DFT results

r2SCAN predicts that SrPd5Pt3TlSi8 (P1) has an average volume per atom of 17.9 A^3/atom.

r2SCAN predicts that the (100) facet of Ta2NiRhBe2 (Cmcm) (no spin) has an electron work function of 4.73 eV.

r2SCAN+rVV10 predicts that the (031) facet of Cu2SnTe3 (Imm2) has a surface formation energy of 0.44 J/m².

r2SCAN, against HSE06's band edges gives the K_Ba defect in Ba4ZrS6 (R-3c) a depth of the donor charge transition level from the CBM of 2.30 eV, an acceptor energy level EA measured from the top of the valence band of 0.51 eV, a deepest defect transition level, from the nearer of the VBM and CBM of 0.51 eV, an acceptor-related emission peak energy of 1.74 eV and a classical barrier for nonradiative carrier capture of 1.24 eV.

r2SCAN predicts that hafnium pyrovanadate (P21/c) has an average volume per atom of 18.4 A^3/atom. Experiment gives HfV2O7 (Pa-3) a volume of 16.77 Å³/atom (diffraction).

r2SCAN gives ErZn2 (Imma) a formation energy from the elements of -0.46 eV/atom.

r2SCAN gives the (11-20) surface of Fe2Ga3 (P-3m1) a surface formation energy of 1.35 J/m².

r2SCAN gives the (001) surface of HfTiAl2 (I4/mmm) a surface formation energy of 2.15 J/m².

r2SCAN gives AgMg2InS4 (Pmn21) an average volume per atom of 23.6 A^3/atom.

HSE06 predicts that Ga3Te2S (Cm) has a calculated minimum direct band gap of 1.70 eV and a calculated band gap with SOC of 1.34 eV.

PBEsol gives FeNiSb (P-62m) a maximum local magnetic moment of 2.25 Bohr magnetons, a magnetisation μ0M of 0.58 T, an abs(P(EF)) of 12 % and a ferromagnetic stabilization energy relative to the lowest competing magnetic order of 42 meV per magnetic atom. As measured, FeNiSb (C1_b half-Heusler, F-43m) has a saturation moment per atom of 0.787 μB.

r2SCAN gives CaLu14W8TcO48 (P1) a formation energy from the elements of -3.16 eV/atom.

vdW-DF-cx predicts that CsRbHg (R3m) has an exfoliation energy of 15.1 meV/Å².

r2SCAN predicts that Zr3ON (R-3) has a B0 of 195 GPa.

r2SCAN predicts that Tm5In3 (P63/mcm) (remark: 4f moments left out) has a magnetic moment of 0.00 Bohr magnetons per atom.

r2SCAN gives RbLa4As2Te3 (R-3m) a crystal density of 5.60 g/cm³, an E_hull (compound itself excluded from the hull) of 30 meV atom⁻¹, a crystal binding energy relative to isolated atoms of 4.72 eV/atom and a Fermi-level density of states of 0.29 per eV per atom.